{"compound": "SnZr2HfS8", "space_group": "I-4", "method": "MACE-MPA-0 (machine-learned potential)", "volume [Å³ per atom]": 21.0}
{"compound": "WVCN", "space_group": "R3m", "system": "+2% uniaxial strain along [0001]", "method": "PW91", "volume [Å³ per atom]": 10.1}
{"compound": "ZnSn2Pb3S6", "space_group": "P4mm", "system": "at 1.5 GPa", "method": "r2SCAN", "volume [Å³ per atom]": 24.2}
{"compound": "calcium hexaboride", "space_group": "Pm-3m", "measured": "volume 10.21 Å³/atom (diffraction)", "method": "PBEsol", "volume [Å³ per atom]": 10.0}